Simulation summary

AlBP₂ [P-4m2]; DFT (PBEsol); mean atomic volume 15.7 Å^3/atom
ZrSc₂Fe₃Pt₆ [C2/m]; r2SCAN meta-GGA; mean atomic volume 15.4 Å^3/atom
Cu₂SiCl₆ [R3]; r2SCAN+D3(BJ); mean atomic volume 20.5 Å^3/atom
WGeSi [C2/c]; DFT (PBEsol); mean atomic volume 14.1 Å^3/atom
Cu3Au-type CrPt₃; r2SCAN meta-GGA; mean atomic volume 14.8 Å^3/atom; vs experiment: volume = 14.52 Å³/atom (diffraction)
RbMgSbBr₆ [P312]; HSE06 hybrid DFT; mean atomic volume 37.7 Å^3/atom
Cd₂Zn₃ [P-3m1]; r2SCAN+SOC; mean atomic volume 19.1 Å^3/atom
Li₂PbGeSe₄ [I-42m]; HSE06 hybrid DFT; mean atomic volume 23.9 Å^3/atom